Computed values

HSE06+D3(BJ) gives HfS3 [P21/m] (-3% uniaxial strain along [010]) a calculated band gap of 1.60 eV. As measured, unstrained HfS3 (ZrSe3 type, P21/m) has an optical gap of 2.8 eV (optical absorption).

DFT-r2SCAN predicts that Ba4IPTe2 [I4/mmm] has a formation energy per atom of -1.90 eV atom⁻¹.

DFT-r2SCAN gives CdMg3S2Te2 [Pm] (ε_biax = +0.75% in the (001) plane) a volume of 28.7 Å^3/atom.

DFT-r2SCAN gives Pb2SeSn2Te3 [R3m] an electron effective mass m* of 0.19 m_0.

r2SCAN+D3(BJ) predicts that copper aluminum telluride (CuAlTe2) [Pm] (P = 1.5 GPa) (remark: doubtful) has a longest Al bond length in the first coordination shell of 2.773 Å.

DD-r2SCANH predicts that Br6CdCsSc [P312] (using the CsScCdCl6 cell parameters) has a calculated band gap of 5.90 eV.

DFT-PBEsol gives Ta6Cr2MoCo3 [Immm] a net magnetic moment μ of 0.25 μ_B/atom.

DFT-PBEsol predicts that Cu4LaPd [Cmmm] has a bulk elastic modulus of 125 GPa.

DFT-r2SCAN predicts that GaLi2LuS4 [I-4] has a volume of 22.3 Å^3/atom.

DFT-r2SCAN gives CdPd [Pm-3m] (using the PdIn cell parameters) an electronic DOS in a window of about ±0.2 eV centered on the Fermi energy of 0.390 states/eV per atom.

optB88-vdW gives AuPd4 [I4/mmm] (remark: without LO-TO splitting) a highest-frequency Γ mode without LO–TO splitting of 187 1/cm.

OFR2 predicts that Ca2Rh2Zn [Immm] has an electronic DOS in a window of about ±0.2 eV centered on the Fermi energy of 0.630 states/eV per atom.

DFT-HSE06 gives silver metaphosphate (AgPO3) [C2/m] a calculated lowest direct bandgap of 1.929 eV and a direction-averaged hole mass m_h (harmonic mean) of 1.022 m_0.

evGW0@PBEsol gives 2H-molybdenum ditelluride a calculated band gap of 0.99 eV. Measurements on it find a band gap of 1.0 eV (2H, bulk, indirect).

MGGAC gives AuBaSnZn2 [I4mm] an electronic DOS in a window of about ±0.2 eV centered on the Fermi energy of 0.370 states/eV per atom.

MACE-MPA-0 (machine-learned potential) gives NiSi2 [Fm-3m] (-1% biaxial strain in the (001) plane) a volume of 13.4 Å^3/atom. As measured, unstrained NiSi2 (Fm-3m) has a volume of 13.17 Å³/atom (diffraction).

DFT-PBEsol gives B3InP2Sb2 [P3m1] a Debye temperature from elastic constants of 413.7 K.

DFT-r2SCAN gives Fr5HF4 [I4/m] (remark: without LO-TO splitting) a highest-frequency Γ mode without LO–TO splitting of 537 1/cm.

rVV10 gives PtSe6SnTi [R3] an electronic DOS in a window of about ±0.4 eV centered on the Fermi energy of 0.426 states/eV per atom and a frequency of the highest optical mode at Γ in the computed cell of 214.9 1/cm.

PET-OMAD-S (machine-learned potential) gives AsGa2InP2 [Imm2] (remark: without LO-TO splitting) a highest-frequency Γ mode without LO–TO splitting of 357 1/cm.

revM06 predicts that CuF3 [C2/m] (-1.6% biaxial strain in the (001) plane) has a net magnetic moment μ of 0.50 μ_B/atom.

DFT-r2SCAN predicts that AuSbSn2 [R-3m] (ε_biax = +2% in the (0001) plane) has an a-axis length of 4.281 Å, a c-axis length of 19.72 Å, a crystal density of 8.853 g/cm3, an average nearest-neighbor distance of 2.920 Å, a shortest center-to-vertex distance in the Au coordination polyhedron of 2.868 Å and a longest Au bond length in the first coordination shell of 2.868 Å.

G0W0+BSE gives Be2MgS4Zn [P-42m] ((001)-plane biaxial strain: +2%, cell clamped out of plane) an index of refraction at 589 nm (excitons included) of 2.320.

DD-r2SCANH predicts that RuSbS [P21/c] has a calculated lowest direct bandgap of 1.516 eV.